Calculated properties

| crystal | symmetry | case | functional | remark | result | measured |
|---|---|---|---|---|---|---|
| La2MoO4(Te2O5)(TeO3) | Pnma | - | r2SCAN+D4 | - | volume 15.3 Å³ per atom | volume 16.18 Å³/atom (293 K, diffraction) |
| AlN:Cd | - | - | VASP (PBE+U) | - | level above the valence edge 1.086 eV; barrier to hole capture 0.351 eV; DLTS peak temperature 547 K | - |
| BaLa2PdO5 | P4/mbm | - | a learned potential, on slabs that it relaxed and DFT didn't | - | mean surface energy of the equilibrium shape, from slabs that a learned potential relaxed and DFT didn't 1.46 J/m²; share of the equilibrium shape on its main form of face, from slabs that a learned potential relaxed and DFT didn't 52 %; flatness of the equilibrium shape, from slabs that a learned potential relaxed and DFT didn't 1.13; elongation of the equilibrium shape, from slabs that a learned potential relaxed and DFT didn't 1; sphericity of the equilibrium shape, from slabs that a learned potential relaxed and DFT didn't 0.95 | - |
| antifluorite Na2S | - | - | derived from our DFT code (HSE06), and from the study of self-trapping (r2SCAN, with the carrier's self-interaction removed) | - | calculated band gap less the depth of the self-trapped hole's level 2.12 eV | - |
| LuCuS2 | P3m1, No. 156 | - | r²SCAN | - | energy of formation -1.56 eV per atom | - |
| rhombohedral LaOF | - | ion: F, by: vacancy, directions: 1 | r2SCAN (on a learned potential's structures, which DFT didn't relax again where its forces were small, with any size correction from that potential's own relaxations) | - | migration barrier for F by vacancies 0.31 eV | - |
| Si: the Si(001) surface with 1 Cl, 1 F and 2 H added, structure e4e2f5 | - | - | Our DFT code (PBEsol) | - | energy from the start 0.01 eV | - |
| GaP (dopant: Mg, dopant density: 1.2×10¹⁵/cm³, applied strain: +0.45%) | - | - | VASP (r2SCAN) | the next with an even envelope | splitting to the next level 26.0 meV | - |
| DyTaO4 | P2/c | - | r²SCAN | - | density 9.24 g/cm³; energy above competing phases -71 meV/atom | - |
| SrTiF6 | R-3m, No. 166 | - | r²SCAN | - | hole self-trapping energy 1.59 eV; depth of the self-trapped hole's level 4.26 eV | - |
| NV⁻ center in diamond with three Si atoms at side sites under (+0.8, +0.8, 0)% strain and with isotopic abundances of 0.7% ¹³C and 10% ²⁹Si | - | - | r2SCAN hyperfine tensors | - | nuclear memories per centre 0.517 | - |
| Cd3(OH)6·2H2O | C2/m | - | r2SCAN+rVV10 | - | density 4.20 g/cm³; energy above competing phases 6 meV/atom; cohesive energy 3.54 eV/atom | - |
| GaSb, doped with 10^19.5 cm⁻³ Zn, grown at 700 °C with anion share 1 and 10^−3 bar of hydrogen, annealed at 350 °C | - | - | VASP (PBEsol with hybrid band edges) | - | log10 of the holes per cm³ 19.50; acceptor level 0.0107 eV; log10 of the solubility per cm³ 20.52; supersaturation -0.544 eV | - |
| MOF-74(Mg) with 3 out of 6 Mg atoms replaced by Ni and F on the aromatic rings | - | - | Our DFT code (PBE-D3) | - | binding of PH3 96.3 kJ/mol; binding of CO2 44.2 kJ/mol; density 1.18 g/cm³; largest sphere that passes 9.7 Å | - |
| 2H-MoS2 | - | - | r2SCAN+D4, with polar phonons by Feynman's polaron | - | mass of the holes' large polaron 0.761 mₑ | - |
| SrAlGeH | R-3m, No. 166 | - | r2SCAN+rVV10 | - | energy of formation -0.54 eV per atom | - |